Ni4AgAl5 (P4/mmm); r2SCAN meta-GGA; N(E) within ~0.2 eV of EF 0.357 states/eV per atom
Mg6Pd5Sn intermetallic (C2/m, monoclinic), neutral nitrogen in an interstitial position (N_i), 24-site supercell, all Δμ = 0 relative to the elemental phases; OFR2 (remark: doubtful: it includes the strain energy of another functional's geometry); E_f 0.47 eV
1T'-WTe2 (P21/m, monoclinic), 2D sheet, number of layers: 1; rVV10; E_vac − EF 4.60 eV [experiment: WTe2 (Pmn21): work function = 4.9 eV ((001) face, laser ARPES)]
Ba2Sr6Ca (C2/m), (100) surface, 12.5 Å film; r2SCAN+SOC; calculated energy gap 0.00 eV
Y6Si2PTe3 (C2/m), neutral C interstitial, 36-atom cell, from the pure elements; r2SCAN meta-GGA; E_f 2.09 eV
Ir2Ni5Ga intermetallic (Fmmm, orthorhombic), (110) slab, d_slab = 4.2 Å; HSE12s; magnetic moment 0.92 μ_B/atom
BaAg2Al2 (P4/nmm), (100) surface, 9.2 Å film; r2SCAN meta-GGA; average distance from each atom to its closest neighbor 2.792 Å; film thickness t from the outermost nuclear positions 7.187 Å; shortest interatomic distance 2.552 Å
YNbN2 (Pnma), (100) surface, 14.0 Å film; vdW-DF3-opt2 (remark: doubtful: it includes the strain energy of another functional's geometry); γ_surf 2.89 J m⁻²
SrRhCoSn2 (P4/nmm); BEEF-vdW; N(E) within ~0.4 eV of EF 0.752 states/eV per atom
Ni3GeSe4(100) surface (I-42m, tetragonal), d_slab = 5.4 Å; HISS; calculated energy gap 0.00 eV
MoOCl3 (P21/c); PBEsol+DMFT; highest long-lived on-site d-electron moment in the paramagnetic (PM) phase 0.922 Bohr magnetons; maximum short-time (τ = 0) d-shell moment 1.738 Bohr magnetons
Au3Ag2Zn2 intermetallic (C2/m, monoclinic), (001) slab, d_slab = 18.9 Å; HISS (remark: doubtful: it includes the strain energy of another functional's geometry); γ_surf 1.26 J m⁻²